Compound  Space group  System  observed  Theory  Remark  Result
ZrMgSi2O7  #5  neutral Si vacancy (VSi), 33-atom host supercell  -  DFT-r2SCAN  -  average outward relaxation of the first-neighbor shell around the defect 0.266 angstrom; largest displacement magnitude among host-lattice atoms 1.075 angstrom
Co3Ti2Ge  #194  (10-10) slab, 4.2 Å thick film  -  DFT-r2SCAN  -  density of states N(E) averaged over approximately EF ± 0.2 eV 1.071 states/eV per atom
Cu3Mg2Ge  #166  neutral B interstitial (B_i), 24-atom host supercell  -  DFT-PBEsol  -  density of states N(E) averaged over approximately EF ± 0.4 eV 0.247 states/eV per atom
V3Ti2ZrC6  #2  neutral C vacancy (Vac_C) (next to 2 Ti, 3 V and 1 Zr), 24-atom host supercell  -  DFT-r2SCAN  -  density of states N(E) averaged over approximately EF ± 0.4 eV 0.403 states/eV per atom
WCl4  C2/m  -  -  rev-vdW-DF2  -  cell volume per atom 22.9 Å3/atom
ZnPS3  #148  -  ZnPS3 (C2/m): optical gap 3.3 eV (taking the gap as direct, at room temperature, from a Tauc plot of absorption, on a single crystal)  r2SCAN+D3(BJ)  -  calculated largest energy gap near the Fermi level 2.592 eV; calculated ε(lowest unoccupied) − ε(highest occupied) 2.592 eV
Cr3Mo5N8  #156  -  -  MS-B86bl  -  density of states N(E) averaged over approximately EF ± 0.4 eV 0.522 states/eV per atom
AlPtLaSi2  #107  (100) slab, 10.9 Å thick film  -  DFT-r2SCAN  -  workfunction 3.82 eV
PtCaH4  -  (001) surface slab, ~10 Å thick, indexed on the ordered crystal's axes, outermost H replaced by F  -  HSE12  -  calculated lowest direct bandgap 2.868 eV
AlGaBAs2P  #5  -  -  DFT-HSE06  -  mass per unit volume 4.269 g/cc; average nearest-neighbor distance ⟨dNN⟩ 2.243 angstrom; a 5.243 angstrom; lattice constant b 16.34 angstrom; lattice parameter c 5.236 angstrom; β angle of the conventional unit cell 90.25 °
Al5Cu  #123  -  -  DFT (LDA)  -  density of states N(E) averaged over approximately EF ± 0.4 eV 0.348 states/eV per atom
Sr4Te3  #166  neutral interstitial Te (Te_i), 28-atom host supercell  -  DFT (LDA)  -  calculated largest energy gap near the Fermi level 0.729 eV; calculated ε(lowest unoccupied) − ε(highest occupied) 0.000 eV
AgAu4Nb  #123  neutral Ag vacancy (VAg), 24 atoms per supercell, pure elements as reference  -  MACE-MPA-0 (machine-learned potential)  -  formation energy E_f 0.61 eV
SrPd3Ga  P4/nmm  -  -  MACE-MPA-0 (machine-learned potential)  -  formation energy -0.62 eV atom⁻¹
CrZr3Se6  #148  Bi dopant on a Zr site (BiZr) (site 2 of 2), site fraction 1/9  -  DFT-HSE06  -  M_tot per cell 13.52 μB; largest single-site spin moment (m_max) 4.005 μB
L12 Ni3Fe  Pm-3m  (311) surface, 5.3 Å film  -  DFT-HSE06  doubtful: the run may have ended in a false, metastable or unconverged electronic or spin state  workfunction 4.26 eV
Sn5Se4  P21/c  neutral Se vacancy (site 1 of 2), 36-atom cell, Sn-rich  -  DFT-HSE06  doubtful: it includes the strain energy of another functional's geometry  formation energy E_f 0.82 eV
NiMnSe2  #164  -  -  PBEsol+DMFT  -  largest long-lived d-shell local moment in the paramagnetic state 4.124 μB; max. instantaneous d moment 4.212 μB
Al2RuHf6  #189  neutral Ru on the Al site (RuAl), 27 atoms per supercell, pure elements as reference  -  DFT-PBEsol  -  formation energy E_f 0.69 eV
Ni3RhSi2  #26  (010) slab, 6.9 Å thick film  -  HISS  doubtful  workfunction 4.68 eV
CoFe7  #166  neutral Fe vacancy (VFe) (site 4 of 4), 32-atom simulation cell, Co-rich chemical potentials  -  DFT-r2SCAN  -  formation energy E_f 1.99 eV
Sr6SiSn2  P31m  neutral Sn vacancy, 27-atom cell  -  DFT (LDA)  doubtful  M_tot per cell 0.245 μB; largest single-site spin moment (m_max) 0.004 μB
PdPt4MgSb  #123  neutral Pd on the Sb site (PdSb), 28-atom host supercell  -  optB88-vdW  -  density of states N(E) averaged over approximately EF ± 0.4 eV 0.681 states/eV per atom
RuIr3  C2/m  In substituting for Ir (site 3 of 3), 1 in 24  -  DFT-HSE06  -  ΔE_sub 0.42 eV
MnAsSe2S2  #2  -  -  DFT-HSE06  -  calculated E_gap 0.00 eV
GaAlTl2Se4  #121  -  -  DFT-HSE06  doubtful: the cell and its end members may not have kept one structure  ΔH_mix relative to TlGaSe2 (I4/mcm) and TlAlSe2 (I4/mcm) 1.162 meV atom⁻¹
Ca8CuNi3  Pm  -  -  PET-OMat-S (machine-learned potential)  -  VRH shear modulus G 13.62 GPa; modulus of elasticity (Hill average) 34.61 GPa; Γ-point frequency of the computational cell's topmost phonon branch 209.9 cm⁻¹; ΔH_mix relative to Ca2Ni (Pnma) and Ca2Cu (Pnma) -0.114 meV atom⁻¹; ν_VRH 0.271; polycrystalline longitudinal elastic wave velocity vl 4.021 km s⁻¹
CrFe2Al  P4/mmm  -  -  BEEF-vdW  -  density of states N(E) averaged over approximately EF ± 0.4 eV 1.146 states/eV per atom; electron spin polarization in an energy window around EF 38.57 %; largest single-site spin moment (m_max) 0.862 μB
4H(b)-tantalum diselenide  -  Y dopant on a Ta site (YTa) (site 2 of 2), site fraction 1/12  -  rVV10  -  density of states N(E) averaged over approximately EF ± 0.4 eV 0.557 states/eV per atom
Sc2InN3  Pmmn  (010) surface, 4.5 Å film  -  DFT-r2SCAN  -  calculated lowest direct bandgap 1.958 eV
InCuRhNb  #216  (110) slab, 4.4 Å thick film  -  DFT-HSE06  doubtful  workfunction 4.23 eV
RhMnP  #62  -  -  DFT-HSE06  -  calculated E_gap 0.00 eV